Benchmark for SmO (Fm-3m)

Lattice constant a. Calculations give 5.036 Å with DFT (PBE) and 4.944 Å with DFT (PBEsol). Experiment gives 4.943 Å (rock salt, phase prepared at high pressure).

Volume. Calculations give 15.1 Å³/atom with DFT (PBEsol), 15.24 Å³/atom with PET-OMat-S (machine-learned potential), 15.3 Å³/atom with SevenNet-l3i5 (machine-learned potential), 15.96 Å³/atom with DFT (PBE) and 16.75 Å³/atom with LAK. Measurements give 15.52 Å³/atom (diffraction).